Simulation summary

According to DFT (PBEsol), rhombohedral niobium metal (No. 166) has a resistivity–mean free path product in the basal plane of 3.866 10⁻¹⁶ Ω m² and a c-axis resistivity–mean free path product of 3.701 10⁻¹⁶ Ω m².
According to optB88-vdW, tetragonal Br$_{5}$ClCs$_{2}$Ru (No. 107) has a near-Fermi-level density of states (DOS, window half-width ≈ 0.2 eV) of 0.710 states/eV per atom, a spin polarisation in the vicinity of the Fermi level of -99.93 % and a maximum atom-resolved spin moment of 1.386 μB.
According to HSE06 hybrid DFT, tetragonal Mg$_{2}$ScY$_{3}$ (No. 123) (+3% [100] uniaxial strain) has a near-Fermi-level density of states (DOS, window half-width ≈ 0.2 eV) of 1.044 states/eV per atom.
According to HSE06 hybrid DFT, rhombohedral Ga$_{5}$InP$_{6}$ (No. 146) has a calculated smallest direct gap of 2.013 eV.
At the DFT (PBEsol) level, orthorhombic BaMgSb$_{2}$Sr (No. 36) shows an electron band mass of 0.27 m0.
At the r2SCAN+rVV10 level, tetragonal AgLa$_{5}$ (No. 123) shows an enthalpy of formation of -0.08 eV atom⁻¹.
At the DFT (PBEsol) level, tetragonal mercuric sulfide (No. 136) shows an average volume per atom of 26.8 Å^3/atom. Experiment gives HgS (F-43m) a volume of 25.05 Å³/atom (diffraction).
According to rSCAN, C54 TiSi2 (Fddd) (+2.4% uniaxial strain along [100], other dimensions held) has a near-Fermi-level density of states (DOS, window half-width ≈ 0.2 eV) of 0.346 states/eV per atom.
At the HSE03 level, trigonal F$_{6}$GaNb (No. 149) ((0001) in-plane biaxial strain of +0.8%) shows a calculated E$_{g}$ of 3.86 eV.
At the M08-SO level, Al2BP2As (I-4m2) shows a calculated E$_{g}$ of 3.65 eV.
At the r2SCAN meta-GGA level, orthorhombic aluminium niobate (No. 30) shows a lowest zone-center optical phonon frequency (negative if imaginary) of 147.7 cm^-1.
At the HSE06 hybrid DFT level, Ta4CN (I-4m2) shows a calculated E$_{g}$ of 0.00 eV.